First-principles data

At the r²SCAN level, Mg2In3 [R-3m, No. 166] ((11-20) in-plane biaxial strain of -1.5%) (remark: doubtful) shows an elastic strain energy of 2.884 meV/atom.
According to rVV10, MnIrCoAl [P4/nmm, No. 129] has a heat of formation of -0.4 eV/atom.
According to BEEF-vdW, rock-salt SnSb has a volume per atom of 31 Å^3/atom. Experimentally, it has a volume of 28.79 Å³/atom (diffraction).
According to TPSS, Sr2BiSbO4BrCl [Pm] (at 2 GPa) has a volume per atom of 21 Å^3/atom.
According to SevenNet-l3i5 (machine-learned potential), Sr2NiO4 [Fd-3m, No. 227] has a volume per atom of 16 Å^3/atom.
According to r²SCAN, ScNi2Pt2Au [Imm2] (+2.4% biaxial strain in the (001) plane) has a maximum distance from Sc to its first-shell neighbors of 3.152 Å and a (001) out-of-plane strain of -2.398 %.
According to PBEsol, GeAs2S2Te2 [Pmm2] has a near-Fermi-level density of states (DOS, window half-width ≈ 0.4 eV) of 0.311 states/eV per atom.
At the HSE06 level, α-cristobalite SiO2 [P41212, No. 92] shows a K0 of 16 GPa. Experimentally, it has a bulk modulus of 16.4 GPa (α-cristobalite, 298 K, adiabatic).